DFT results

Task: estimate the LDA result for a (10-10)-oriented CaCuIn surface (No. 189) (12.7 Å slab).
Answer: near-Fermi-level density of states (DOS, window half-width ≈ 0.2 eV) 0.594 states/eV per atom

Task: estimate the PBEsol result for a (001)-oriented TaPd3 surface (No. 59) (14.5 Å slab).
Answer: near-Fermi-level density of states (DOS, window half-width ≈ 0.2 eV) 0.540 states/eV per atom

Task: estimate the PBEsol result for La2Fe2O3S2 (No. 139).
Answer: near-Fermi-level density of states (DOS, window half-width ≈ 0.2 eV) 0.536 states/eV per atom, spin polarization ratio near the Fermi energy -17.35 % and highest spin magnetic moment among all atomic sites 2.831 μ_B
Experiment gives it an ordered moment of 3.3 μB (anti-Sr2MnO2Mn2Sb2 type, tetragonal, for Fe, 1.8 K, neutron powder diffraction).

Task: estimate the MVS result for a (110)-oriented ScPdCuSn surface (No. 216) (6.8 Å slab).
Answer: near-Fermi-level density of states (DOS, window half-width ≈ 0.2 eV) 0.643 states/eV per atom

Task: estimate the HSE06 result for a (100)-oriented Mg5Sc4 surface (No. 139) (9.4 Å slab).
Answer: near-Fermi-level density of states (DOS, window half-width ≈ 0.2 eV) 0.756 states/eV per atom

Q: What does AM05 give for the (010) surface of NbW2Mo (Immm) (9.0 Å film)?
A: The near-Fermi-level density of states (DOS, window half-width ≈ 0.2 eV) is 0.693 states/eV per atom.

Q: What does MS1 give for the (100) surface of MoCoNi2Si5 (Imm2) (7.6 Å film)?
A: The near-Fermi-level density of states (DOS, window half-width ≈ 0.2 eV) is 0.416 states/eV per atom.

Q: What does EV93 give for a (100)-oriented Ca2Pd2Cu surface (No. 43) (9.6 Å slab)?
A: The near-Fermi-level density of states (DOS, window half-width ≈ 0.2 eV) is 0.374 states/eV per atom.

Q: What does HISS give for a (11-20)-oriented RuNi3Cu2 surface (No. 156) (6.3 Å slab)?
A: The near-Fermi-level density of states (DOS, window half-width ≈ 0.2 eV) is 0.277 states/eV per atom, the spin polarization ratio near the Fermi energy is -12.39 % and the highest spin magnetic moment among all atomic sites is 1.357 μ_B.

Q: What does r2SCAN give for a (110)-oriented YAg2In surface (No. 225) (4.9 Å slab)?
A: The near-Fermi-level density of states (DOS, window half-width ≈ 0.2 eV) is 0.471 states/eV per atom.

Q: What does r2SCAN give for the (110) surface of Ti2Ag5 (I4/mmm) (4.1 Å film)?
A: The near-Fermi-level density of states (DOS, window half-width ≈ 0.2 eV) is 0.815 states/eV per atom.

Q: What does optB86b-vdW give for the (100) surface of Zr2Rh2Au (P4/mbm) (3.7 Å film)?
A: The near-Fermi-level density of states (DOS, window half-width ≈ 0.2 eV) is 1.366 states/eV per atom.

Q: What does PBEsol give for a slab model of the (110) surface of Zr3Ag5 (thickness of about 7 Å, with substitution of the outermost Ag by Zn)?
A: The near-Fermi-level density of states (DOS, window half-width ≈ 0.2 eV) is 0.841 states/eV per atom.

Task: estimate the r2SCAN+D3(BJ)-ATM result for a (10-10)-oriented YPd2Si surface (No. 194) (14.7 Å slab).
Answer: near-Fermi-level density of states (DOS, window half-width ≈ 0.2 eV) 0.447 states/eV per atom

Q: What does PBEsol give for the (010) surface of Y2FeNiGe4 (Amm2) (10.2 Å film) (remark: doubtful)?
A: The near-Fermi-level density of states (DOS, window half-width ≈ 0.2 eV) is 0.631 states/eV per atom, the spin polarization ratio near the Fermi energy is -8.58 % and the highest spin magnetic moment among all atomic sites is 2.169 μ_B.

Task: estimate the HSE06 result for a (110)-oriented ZrAg2In surface (No. 99) (4.5 Å slab).
Answer: near-Fermi-level density of states (DOS, window half-width ≈ 0.2 eV) 0.532 states/eV per atom

Task: estimate the r2SCAN+D3(BJ)-ATM result for a (110)-oriented V5Mo4 surface (No. 139) (6.4 Å slab).
Answer: near-Fermi-level density of states (DOS, window half-width ≈ 0.2 eV) 1.119 states/eV per atom

Task: estimate the PBEsol result for a (110)-oriented Y2PdGe surface (No. 11) (10.0 Å slab).
Answer: near-Fermi-level density of states (DOS, window half-width ≈ 0.2 eV) 0.873 states/eV per atom

Q: What does v2-sregTM give for a (010)-oriented TiV2WN2 surface (No. 44) (6.3 Å slab)?
A: The near-Fermi-level density of states (DOS, window half-width ≈ 0.2 eV) is 0.807 states/eV per atom.

Task: estimate the r2SCAN result for a slab model of the (110) surface of GdCrO4 (thickness of about 10 Å, with substitution of the outermost O by Se) (remark: doubtful).
Answer: near-Fermi-level density of states (DOS, window half-width ≈ 0.2 eV) 0.504 states/eV per atom, spin polarization ratio near the Fermi energy -15.26 % and highest spin magnetic moment among all atomic sites 6.740 μ_B

Task: estimate the HISS result for Mg3La3PdAu2 (P-62m).
Answer: near-Fermi-level density of states (DOS, window half-width ≈ 0.2 eV) 0.728 states/eV per atom

Q: What does r2SCAN give for Gd2CoAl4Ge2 (No. 139)?
A: The near-Fermi-level density of states (DOS, window half-width ≈ 0.2 eV) is 0.279 states/eV per atom, the spin polarization ratio near the Fermi energy is -16.51 % and the highest spin magnetic moment among all atomic sites is 7.136 μ_B.

Task: estimate the HSE06 result for Fe8Si (No. 139).
Answer: near-Fermi-level density of states (DOS, window half-width ≈ 0.2 eV) 0.408 states/eV per atom, spin polarization ratio near the Fermi energy -55.46 % and highest spin magnetic moment among all atomic sites 2.885 μ_B

Q: What does r2SCAN give for a (100)-oriented LaRh2P2 surface (No. 129) (10.4 Å slab)?
A: The near-Fermi-level density of states (DOS, window half-width ≈ 0.2 eV) is 0.371 states/eV per atom.

Task: estimate the LDA result for the (10-10) surface of LaY2In6 (P6/mmm) (22.1 Å film) (remark: doubtful).
Answer: near-Fermi-level density of states (DOS, window half-width ≈ 0.2 eV) 0.524 states/eV per atom

Task: estimate the EV93 result for a (100) film of TaNb2W2Mo (about 10 Å thick (on the ordered crystal's own axes), with Al for the outermost Mo).
Answer: near-Fermi-level density of states (DOS, window half-width ≈ 0.2 eV) 0.953 states/eV per atom

Task: estimate the HISS result for a (001)-oriented Au6In3Sb2 surface (No. 14) (4.9 Å slab) (remark: doubtful: the cells may differ in a second way, such as a distortion that only some of them made, so their differences needn't come from the stated change).
Answer: near-Fermi-level density of states (DOS, window half-width ≈ 0.2 eV) 0.184 states/eV per atom

Task: estimate the HISS result for YAg2Al (No. 225).
Answer: near-Fermi-level density of states (DOS, window half-width ≈ 0.2 eV) 0.272 states/eV per atom and average vF 8.393 10⁵ m/s

Q: What does HSE06 give for AgAl8 (No. 139)?
A: The near-Fermi-level density of states (DOS, window half-width ≈ 0.2 eV) is 0.287 states/eV per atom.

Task: estimate the HSE06 result for the (100) surface of CaAuCuGe2 (I-4m2) (10.6 Å film).
Answer: near-Fermi-level density of states (DOS, window half-width ≈ 0.2 eV) 0.357 states/eV per atom

Task: estimate the PBEsol result for a slab model of the (100) surface of Au2Ag3 (≈10-Å-thick layer) (remark: doubtful).
Answer: near-Fermi-level density of states (DOS, window half-width ≈ 0.2 eV) 0.272 states/eV per atom

Q: What does r2SCAN give for a slab model of the (0001) surface of Ru2Co5 (~14 Å slab cut parallel to {111} of the cubic parent structure, with Fe occupying the outermost Ru sites)?
A: The near-Fermi-level density of states (DOS, window half-width ≈ 0.2 eV) is 1.059 states/eV per atom, the spin polarization ratio near the Fermi energy is -74.97 % and the highest spin magnetic moment among all atomic sites is 2.974 μ_B.